Computed values

When In3GaBi4 (space group R-3m) (on the lattice of In3GaSb4) is calculated with r²SCAN, the average DOS within approximately ±0.2 eV of the Fermi level is 0.557 states/eV per atom. When C6H8FNO2 (space group P41) is calculated with HSE06+D3, the volume is 8.3 Å³ per atom. In the lab, C6H8FNO2 (P41) shows a volume of 8.45 Å³/atom (150 K, diffraction). When Al<sub>8</sub>Fe<sub>4</sub>La (space group I4/mmm, tetragonal) (AFM, alternating (110) planes) is calculated with r²SCAN, the density ρ is 4.873 g/cm3 and the mean NN distance is 2.619 angstrom. When Fe2CuCo2NiGa2 (space group P-4m2) is calculated with SevenNet-l3i5 (machine-learned potential), the volume is 11.9 Å³ per atom. When Ni2Cu7 (space group P-31m) is calculated with EAM (force field) (remark: without LO-TO splitting), the highest Γ-point phonon frequency is 253 cm⁻¹. We ran GGA-PBEsol on Mn<sub>8</sub>CrVZr<sub>6</sub> (space group I4/mmm, tetragonal) (remark: doubtful) and found that its elastic stiffness coefficient c<sub>13</sub> is 95.27 GPa, its elastic stiffness coefficient c<sub>33</sub> is 304.4 GPa, its elastic stiffness coefficient c<sub>44</sub> is 33.90 GPa, its largest single-site spin moment (m<sub>max</sub>) is 1.173 Bohr magnetons, its Voigt-Reuss-Hill Poisson ratio ν<sub>VRH</sub> is 0.344 and its polycrystalline longitudinal sound velocity is 5.454 km/s. We ran r²SCAN on Ga3Al2As2Sb3 (space group I-4m2) and found that its calculated bandgap energy is 0.56 eV. We ran HSE on HgZn2Te3 (space group Imm2) and found that its calculated min. direct gap is 1.437 eV. When BiTiO<sub>3</sub> (space group Pm-3m, cubic) is calculated with PET-OMat-S (machine-learned potential), the VRH shear modulus G is 57.75 GPa, the Hill Young's modulus E<sub>H</sub> is 156.5 GPa, the elastic stiffness coefficient c<sub>11</sub> is 286.1 GPa, the elastic stiffness coefficient c<sub>12</sub> is 126.0 GPa, the elastic stiffness coefficient c<sub>44</sub> is 46.32 GPa and the Voigt-Reuss-Hill Poisson ratio ν<sub>VRH</sub> is 0.355. When AlCuRu (space group Imma, orthorhombic) (ε_[001] = +1%, uniaxial) is calculated with PET-OMat-S (machine-learned potential), the E<sub>strain</sub> is 0.796 meV atom⁻¹ and the longitudinal stress in uniaxial tension (+) or compression (−) is 1.909 GPa. When BiCr<sub>2</sub>IrO<sub>8</sub> (space group Cmmm, orthorhombic) is calculated with r²SCAN (remark: doubtful), the total magnetic moment per atom is 0.33 μB/atom. We ran GGA-PBEsol on SnMg<sub>6</sub>SiO<sub>2</sub> (space group P4/mmm, tetragonal) and found that its K<sub>0</sub> is 80 GPa. When Pb<sub>3</sub>Ge<sub>2</sub>Sn (space group I-4m2, tetragonal) (-2.25% biaxial (001) strain at constant perpendicular cell length) is calculated with PET-MAD-S 1.6 (machine-learned potential), the E<sub>strain</sub> is 10.77 meV atom⁻¹ and the average in-plane stress (σ<sub>xx</sub> + σ<sub>yy</sub>)/2 (tensile > 0) is -2.360 GPa. We ran SCAN on ZnCd<sub>2</sub>SnSe<sub>4</sub> (space group P1, triclinic) (remark: doubtful: it includes the strain energy of another functional's geometry) and found that its E<sub>f</sub> is -0.55 eV/atom. When NaLi3O4 (space group P-1) (P-1 order with 44% unlike pairs) is calculated with GGA-PBEsol (remark: doubtful: the cells may differ in a second way, such as a distortion that only some of them made, so their differences needn't come from the stated change), the density ρ is 2.213 g/cm3 and the mean NN distance is 1.762 angstrom. We ran GGA-PBEsol on K2CdGe (space group Cmcm) (remark: doubtful: the gap is so narrow that the bands may be crossed or inverted) and found that its calculated min. direct gap is 0.341 eV. When SnRu<sub>3</sub>Cr<sub>2</sub> (space group P4/mmm, tetragonal) is calculated with BEEF-vdW, the total magnetic moment per atom is 0.57 μB/atom. When CdSnAs<sub>2</sub> (cadmium tin diarsenide) (space group Cm, monoclinic) is calculated with GGA-PBEsol (remark: doubtful: it relaxed to a cell whose proportions differ from the given one's by over 8%), the volume is 28.2 Å³ per atom. When MnZrTe<sub>4</sub> (space group P-3m1, trigonal) is calculated with rev-vdW-DF2, the E<sub>f</sub> is -0.54 eV/atom. When Hg<sub>4</sub>CaSr<sub>3</sub>O<sub>8</sub> (space group Pm, monoclinic) is calculated with GGA-PBEsol, the electron effective mass m* is 0.34 m_0. We ran r²SCAN on spinel ZnGa2O4 (space group Fd-3m) (+1.6% uniaxial strain along [001], other dimensions held) (remark: doubtful) and found that its reciprocal of the direction-averaged inverse hole effective mass is 1.603 m_0. We ran TM on Pd<sub>2</sub>RuMg<sub>3</sub>Si<sub>3</sub> (space group P-62m, hexagonal) and found that its calculated bandgap energy is 0.00 eV. We ran r²SCAN on Sc4SeTe2 (space group R-3m) and found that its density ρ is 4.960 g/cm3, its mean NN distance is 2.849 angstrom, its a-axis lattice constant is 3.896 angstrom, its c is 39.28 angstrom and its average nearest-neighbor distance at the 6-coordinate Te site is 2.944 angstrom. When Al<sub>7</sub>GaSb<sub>2</sub>As<sub>6</sub> (space group Pm, monoclinic) is calculated with GW (G0W0 from r2SCAN), the calculated min. direct gap is 1.589 eV.